Calculated properties

## Mg2Zn4Se3Te3 (P3m1), neutral magnesium vacancy defect (Vac_Mg) (next to 3 Se and 1 Te), 36-atom cell, from the pure elements
SevenNet-l3i5 (machine-learned potential) results
ΔEf: 3.71 eV

## ordered Zr0.5Ti0.5N (Amm2)
DFT (r2SCAN) results
a-axis lattice constant: 4.441 Å
lattice constant b: 4.448 Å
cell parameter along the c axis: 13.32 Å

## In2AlP2As (P3m1), silicon atom occupying an arsenic lattice site (Si_As), 1 in 4
DFT (LDA) results
remark: doubtful
theoretical largest spacing between adjacent energy levels near the Fermi level: 0.487 eV

## scandium monogermanide (ScGe) (Cmcm)
DFT (r2SCAN) results
remark: doubtful: it includes the strain energy of another functional's geometry
ΔEf: -0.91 eV atom⁻¹

## palladium silicide (Pd2Si) (Pnma), gold atom occupying a palladium lattice site (Au_Pd) (4-fold site), 1 in 16
DFT (PBE) results
N(E) within ~0.4 eV of EF: 0.183 states/eV per atom

## niobium (Nb) (Im-3m)
DFT (PBEsol) results
remark: doubtful
N(E) within ~0.4 eV of EF: 1.389 states/eV per atom

## hexagonal silver oxide, cadmium atom occupying a silver lattice site (Cd_Ag), 1 in 18
r2SCAN+D3(BJ) results
N(E) within ~0.4 eV of EF: 0.490 states/eV per atom

## (1 0 0) PtNiSi2 surface (Pmn2_1), 3.5 Å film
DFT (PBEsol) results
surface energy: 1.67 J m-2

## hexagonal-diamond germanium
DFT (PBE) results
volume: 23.9 A^3/atom
observed: Ge (Fd-3m): volume 22.64 Å³/atom (298 K, diffraction)

## Hf2As2BrI (Pmm2), sheet, 1 layer
DFT (LDA) results
remark: doubtful
N(E) within ~0.2 eV of EF: 0.096 states/eV per atom

## ordered CoGe0.5Si0.5 (P2_1), neutral cobalt vacancy defect (Vac_Co) (next to 6 Co, 3 Ge and 4 Si), 32-atom cell, from the pure elements
DFT (r2SCAN) results
remark: doubtful: it includes the strain energy of another functional's geometry
ΔEf: 0.85 eV

## Sb2OS2 (C2/m), sheet, 2 layers
optB88-vdW results
valence band maximum below the vacuum level: 5.43 eV